Computed values

Experiment gives WSb2O6 (P-1) a volume of 14.04 Å³/atom (295 K, diffraction). Calculations on WSb2O6 (Fmm2) with r2SCAN+D4 yield a mean atomic volume of 13.9 Å³/atom.
Calculations on Nb₆C₃Te₅ (Cm) with GGA-PBE yield a mean atomic volume of 22.0 Å³/atom.